{"formula": "epsilon-TeI4", "xc": "rev-vdW-DF2", "computed E_gap [eV]": 1.36}
{"formula": "In4Te3", "sg": "Pnnm", "case": "based on the r²SCAN-rVV10 crystal structure", "xc": "HSE06", "computed E_gap [eV]": 0.48, "observed": "band gap = 0.48 eV"}
{"formula": "Cs2AgVS4", "sg": "Fddd", "xc": "revPBE", "computed E_gap [eV]": 1.39}
{"formula": "skutterudite CoAs3", "case": "using the r²SCAN-relaxed structure", "xc": "HSE06", "computed E_gap [eV]": 0.61, "observed": "band gap = 0.18 eV (polycrystal, approximate, thermal activation, hot-pressed, Hall coefficient vs temperature)"}
{"formula": "FeOCl", "sg": "Pmmn", "case": "geometry from r2SCAN+U with rVV10 dispersion", "xc": "TASK", "computed E_gap [eV]": 1.97, "observed": "band gap = 1.9 eV"}
{"formula": "AgNbO3", "sg": "Pbcm", "case": "on the r2SCAN structure", "xc": "HSE06", "computed E_gap [eV]": 3.15, "observed": "band gap = 2.8 eV (polycrystal, UV-vis absorption)"}
{"formula": "Ba2ZnWO6", "sg": "Fm-3m", "xc": "HSE06+D3", "computed E_gap [eV]": 4.59}
{"formula": "B1 RbBr", "case": "based on the r²SCAN-rVV10 crystal structure", "xc": "G0W0@r2SCAN", "computed E_gap [eV]": 7.40, "observed": "band gap = 7.4 eV (rocksalt)"}
{"formula": "jeppeite (K2Ti6O13)", "case": "using the r²SCAN-relaxed structure", "xc": "HSE06", "computed E_gap [eV]": 4.50, "observed": "band gap = 3.5 eV (powder)"}
{"formula": "CsLu7Se11", "sg": "Cmce", "case": "on the r2SCAN+rVV10 structure", "xc": "r2SCAN0", "computed E_gap [eV]": 3.18}
{"formula": "NbFeSb", "sg": "F-43m", "xc": "r2SCANh", "computed E_gap [eV]": 1.27, "observed": "band gap = 0.41 eV (room-temperature FTIR reflectance)"}
{"formula": "Na2ZnGe2S6", "sg": "Cc", "case": "using the r²SCAN-relaxed structure", "xc": "HSE06", "computed E_gap [eV]": 3.49, "observed": "band gap = 3.25 eV"}
{"formula": "Zn2Te3O8", "sg": "C2/c", "xc": "B3LYP", "remark": "it relaxed far from the starting structure", "computed E_gap [eV]": 5.17, "observed": "band gap = 3.75 eV (single crystal, optical absorption)"}
{"formula": "defect chalcopyrite CdIn2Te4", "case": "based on the r²SCAN-rVV10 crystal structure", "xc": "G0W0@r2SCAN", "computed E_gap [eV]": 1.90, "observed": "band gap = 1.27 eV (optical absorption)"}
{"formula": "Nb3Se5Cl7", "sg": "P21/m", "xc": "optB86b-vdW", "computed E_gap [eV]": 0.86, "observed": "band gap = 1.49 eV (monoclinic, 300 K)"}
{"formula": "ferruccite (NaBF4)", "sg": "Cmcm", "xc": "PBE0", "computed E_gap [eV]": 11.05}